First-principles data

Formula & Symmetry & Functional & E_form [eV atom⁻¹] & measured \\
\hline
HfAs & Cmcm & rev-vdW-DF2 & -0.97 & - \\
Sr₂SiS₄ & P2₁/m & r²SCANh & -1.85 & - \\
strontium selenate & Pbcn & DFT (r2SCAN) & -1.63 & SrSeO4 (P21/c): formation enthalpy = -1143 kJ/mol (298 K) \\
Ta₂V₂CN & Cm & DFT (r2SCAN) & -0.76 & - \\
KTl₃Se₂ & C2/m & hybrid DFT (HSE06) & -0.59 & - \\
LuSF & R-3m & hybrid DFT (HSE06) & -3.11 & - \\
In₃GaN₄ & Cm & hybrid DFT (HSE06) & -0.04 & - \\
Ga₂AlN₃ & Cmc2₁ & DFT (r2SCAN) & -0.97 & - \\
Bi₂S₆O₂₁ & P1̄ & r²SCANh & -1.36 & - \\
Ca₆AuGa & P2₁/m & DFT (r2SCAN) & -0.39 & - \\
MgBi2 & C2/m & r²SCAN+rVV10 & -0.05 & - \\
Hf₂TiN₃ & P3̄m1 & DFT (r2SCAN) & -1.88 & - \\
wurtzite beryllium selenide & - & DFT (r2SCAN) & -0.93 & - \\
NaAlSnSe4 & I-4 & hybrid DFT (HSE06) & -0.85 & - \\
CaCoB & P4/nmm & r²SCAN+rVV10 & -0.30 & - \\
Sc₄AsTe₃ & Cmmm & r²SCAN+rVV10 & -1.41 & - \\
Y₆CN₂ & C2/m & DFT (r2SCAN) & -0.96 & - \\
HfTe & P4/nmm & DFT (r2SCAN) & -0.78 & - \\
Tl₂CdSnTe₄ & I4̄2m & HSEsol & -0.36 & - \\
Pb3TiO5 & P4/nmm & r²SCAN+rVV10 & -1.89 & - \\
Ta8Mo & I4/mmm & DFT (r2SCAN) & -0.04 & - \\
Sr₂GeS₄ & P2₁/m & DFT (r2SCAN) & -1.64 & - \\
NaTi₂N₃ & P3̄m1 & DFT (r2SCAN) & -1.50 & - \\
Sc₈TiN₆ & R3̄ & DFT (r2SCAN) & -1.71 & - \\
half-Heusler titanium nickel tin & F4̄3m & DFT (r2SCAN) & -0.58 & - \\
AgZn₂AlTe₄ & I4̄2m & r²SCAN+rVV10 & -0.46 & - \\
InGaS₃ & P6₁ & r²SCANh & -0.83 & - \\
GdI₄ & C2/m & DFT (r2SCAN) & -1.26 & - \\
Cu₃GeS₄ & I4̄2m & DFT (r2SCAN) & -0.43 & - \\
Ac₃Fe₂O₉ & P3̄m1 & r²SCAN+U & -2.67 & - \\
β-iron(II) molybdate & - & r²SCAN+U+rVV10 & -1.82 & formation enthalpy = -1060 kJ/mol, or -1.831 eV/atom (298 K, Kubaschewski's thermochemical tables) \\
Ta₂Nb₃Mo₂ & I4mm & DFT (r2SCAN) & -0.10 & - \\